Computed values

RuNiAl2 (I4/mmm) was studied in TPSS, where its volume equals 12.6 Å³ per atom.

Within DFT-PBEsol, rhombohedral Pb₃Cd₂S₄Se (R3m) is found to have a volume of 24.5 Å³ per atom.

Within DFT-PBEsol, orthorhombic SnSi₃C₂Ge₂ (Amm2) (under 6 GPa) is found to have a volume of 15.5 Å³ per atom.

Within PET-OMAD-S (machine-learned potential), cubic NbCoPb (F4̄3m) ((110) plane strained biaxially by +3%) is found to have a volume of 18.4 Å³ per atom.

Pt2Mo-type VNi₂ (Immm) was studied in DFT-r2SCAN, where its volume equals 11.1 Å³ per atom. When VNi2 (Immm) is measured, the volume is 11.57 Å³/atom (diffraction).

Within revPBE, trigonal AgCu₂Au (P3m1) ((101̄0) plane strained biaxially by +1.2%) is found to have a volume of 15.8 Å³ per atom.

Within PET-OMat-S (machine-learned potential), zinc-blende GeC ((001) plane strained biaxially by +1%) is found to have a volume of 12.4 Å³ per atom.

LuAlO3 (R32) was studied in DFT-PBEsol, where its volume equals 10.8 Å³ per atom.

trigonal Al₃InN₂As₂ (P3m1) (P3m1-type order, 6% pairs of dissimilar atoms) was studied in CHGNet 0.3.0 (machine-learned potential) (remark: doubtful: it relaxed to a cell whose proportions differ from the given one's by over 8%), where its volume equals 17.1 Å³ per atom.

Within DFT-r2SCAN, hexagonal AlTlS₂ (P6₃/mmc) is found to have a volume of 20.7 Å³ per atom.

Within DFT-PBE, NiTaO4 (Cmmm) is found to have a volume of 11.0 Å³ per atom.

Within DFT-PBEsol, wurtzite AlN (P6₃mc) is found to have a volume of 10.5 Å³ per atom. Experiment gives it a volume of 10.43 Å³/atom (diffraction).

Within r2SCAN+rVV10, tetragonal CuAl₂ (I4/mmm) is found to have a volume of 14.1 Å³ per atom. In the lab, CuAl2 (I4/mcm) shows a volume of 14.96 Å³/atom (diffraction).

Within r2SCAN+SOC, hexagonal LaRu₃Si₂ (P6/mmm) (+1.5% [0001] uniaxial strain) (remark: doubtful: it relaxed to a cell whose proportions differ from the given one's by over 8%) is found to have a volume of 16.7 Å³ per atom. In experiments on unstrained LaRu3Si2 (P63/m), the volume is 16.55 Å³/atom (diffraction).

AlB5N6 (P-62m) (-4.5% uniaxial strain along [1-100]) was studied in GFN1-xTB (tight binding), where its volume equals 10.0 Å³ per atom.

Within DFT-PBE, monoclinic WTa₃N₄ (P2/m) is found to have a volume of 10.7 Å³ per atom.